First-principles data

As measured, unstrained MgO (Fm-3m) has a volume of 9.33 Å³/atom (diffraction). At the WC level, MgO (Fm-3m) (-2.4% biaxial strain in the (111) plane) shows a cell volume per atom of 9.0 Å³ per atom.
As measured, unstrained Rb (Im-3m) has a plasma energy of 3.65 eV (from optical plasma edge, core polarisation neglected). According to PBEsol, Rb (Im-3m) (+1.6% biaxial strain in the (001) plane) has a DOS near E_F (about ±0.2 eV) of 0.887 states/eV per atom, a ⟨v_F⟩ of 7.313 10⁵ m/s, an isotropically averaged Drude plasma energy of 3.805 eV, a Drude plasma frequency for light polarized in the basal plane of 3.802 eV, a bare c-axis plasma frequency ω_p,c of 3.810 eV and a ρ × λ (directional average) of 24.80 10⁻¹⁶ Ω m².
According to PBEsol, HfMoN2 (P-6m2, hexagonal) has a Debye temperature derived from elastic moduli of 508.6 K.
According to vdW-DF-cx, MoSi2-type Ti2Pd (+0.75% biaxial strain in the (001) plane) has a DOS near E_F (about ±0.2 eV) of 0.610 states/eV per atom and a ⟨v_F⟩ of 4.258 10⁵ m/s.
Measurements on MgAgSb (I-4c2) find a volume of 22.27 Å³/atom (diffraction). At the LDA level, half-Heusler magnesium silver antimonide shows a cell volume per atom of 21.9 Å³ per atom.
At the PET-OMAD-S (machine-learned potential) level, TiAgAl2 (P4/mmm, tetragonal) (remark: without LO-TO splitting) shows a highest-frequency Γ mode without LO–TO splitting of 330 cm-1.
According to PBEsol, ordered AlAs0.5P0.5 (P3m1, trigonal) has a cell volume per atom of 21.7 Å³ per atom.
Measurements on ZnS (F-43m) find a formation enthalpy of -206.1 kJ/mol, or -1.068 eV/atom. According to PBE+D3(BJ), zinc sulfide (P63/mmc, hexagonal) has a formation energy of -0.59 eV atom⁻¹.
At the PET-OMat-S (machine-learned potential) level, TiW2 (I4/mmm) shows a cell volume per atom of 16.2 Å³ per atom.
In the lab, unstrained CaF2 (Fm-3m) shows a smallest direct gap of 12.1 eV (far-UV reflectance). According to GW (G0W0 from PBE), fluorite calcium fluoride (-1.5% biaxial strain in the (001) plane, other dimensions held) has a theoretical lowest direct band-gap energy E_dir of 11.04 eV.
In the lab, unstrained NbC (Fm-3m) shows a volume of 11.16 Å³/atom (diffraction). According to LDA, rock-salt NbC (Fm-3m) (-0.75% uniaxial strain along [001]) has a cell volume per atom of 10.8 Å³ per atom.
At the PBEsol level, marcasite iron disulfide shows a highest Γ-point phonon frequency of the simulation cell of 481.4 cm-1.
In experiments on LiPt7 (Fm-3m), the volume is 14.41 Å³/atom (diffraction). At the r²SCAN level, LiPt7 (Fm-3m) shows a cell volume per atom of 14.8 Å³ per atom.
In the lab, ZnO (wurtzite, P63mc) shows a band gap of 3.37 eV. At the GW (G0W0 from LDA) level, rock salt zinc oxide shows a theoretical lowest direct band-gap energy E_dir of 3.807 eV.
In experiments on Mg2Si (Fm-3m), the highest zone-centre phonon is 266.9 cm⁻¹ (300 K, infrared-active TO mode). At the PBE level, antifluorite magnesium silicide (remark: without LO-TO splitting) shows a highest-frequency Γ mode without LO–TO splitting of 273 cm-1.
In the lab, CuAl2 (I4/mcm) shows a volume of 14.96 Å³/atom (diffraction). At the LDA level, copper dialuminide (Cmcm, orthorhombic) shows a cell volume per atom of 13.8 Å³ per atom.